When MgCd2Te3 in P3m1 is calculated with hybrid DFT (HSE06), the calculated lowest direct bandgap is 1.873 eV.

When 2H-AuAlO2 is calculated with LDA+U, the calculated lowest direct bandgap is 1.685 eV.

When RbKMg2Sb2 in P4mm is calculated with MS2, the calculated lowest direct bandgap is 1.478 eV.

When NaCaSeCl in R3m (keeping the NaSrSeCl lattice) is calculated with WC, the calculated lowest direct bandgap is 2.607 eV.

We ran HISS on BeCd4Se5 in I-4 and found that its calculated lowest direct bandgap is 2.320 eV.

We ran hybrid DFT (HSE06) on wurtzite AlP in P63mc (+2% biaxial strain in the (0001) plane) and found that its calculated lowest direct bandgap is 2.871 eV. Experimentally, unstrained AlP (F-43m) has a smallest direct gap of 3.56 eV (300 K).

We ran mTASK on LaScO3 in Imma and found that its calculated lowest direct bandgap is 5.715 eV. Experimentally, LaScO3 (Pnma) has a band gap of 6.0 eV (onset of optical conductivity).

We ran DD-r²SCANH+SOC on Mg3HgS4 in P-43m ((110) plane strained biaxially by +2%) and found that its calculated lowest direct bandgap is 3.469 eV.

When TlAlSSe in Pm is calculated with HISS, the calculated lowest direct bandgap is 1.135 eV.

When CuNbO3 in R-3 (keeping the CuVO3 lattice) is calculated with SCAN, the calculated lowest direct bandgap is 1.286 eV. Experiment gives unstrained CuNbO3 (C2/m) a smallest direct gap of 2.09 eV (powder, diffuse reflectance).

We ran HSE06+D3(BJ) on As4Se5 in P21/m (under 6 GPa) and found that its calculated lowest direct bandgap is 1.514 eV.

When Pb2Cd2S3Te in Pm (uniaxially strained by +1.5% along [010]) is calculated with hybrid DFT (HSE06), the calculated lowest direct bandgap is 2.158 eV, the E_strain is 1.148 meV atom⁻¹ and the tension-positive uniaxial stress is 0.530 GPa.

When Na2LaBiTeS3 in Pm is calculated with GW (G0W0@r²SCAN), the calculated lowest direct bandgap is 2.953 eV.

We ran DD-RSH-CAM on chalcopyrite ZnGeP2 in I-42d ((001) plane strained biaxially by -0.5%) and found that its calculated lowest direct bandgap is 2.068 eV. In experiments on unstrained ZnGeP2 (chalcopyrite, I-42d), the smallest direct gap is 2.34 eV (298 K, at Gamma).

When CsBr2 in C2/m is calculated with HLE16, the calculated lowest direct bandgap is 2.056 eV.

When NbCoSn in F-43m is calculated with hybrid DFT (HSE06), the calculated lowest direct bandgap is 1.689 eV.